zinc-blende ZnS in F-43m (-2% biaxial strain in the (111) plane) was studied in HSEsol, where its calculated band gap equals 3.3 eV. When unstrained ZnS (sphalerite, F-43m) is measured, the band gap is 3.6 eV (at Γ). V3Fe5 in R32 (on the lattice of Mn3Fe5) was studied in PET-OMat-S (machine-learned potential) (remark: without LO-TO splitting), where its highest zone-center phonon equals 340 cm-1. Within MS-PBEl, Ca4MgTe4S in Immm is found to have a volume of 31 Å³/atom. Within r²SCAN+rVV10, HfSe3 (hafnium triselenide) in P21/m (+0.75% uniaxial strain parallel to [010]) is found to have a calculated band gap of 0.6 eV. In the lab, unstrained HfSe3 (P21/m) shows a band gap of 1.02 eV.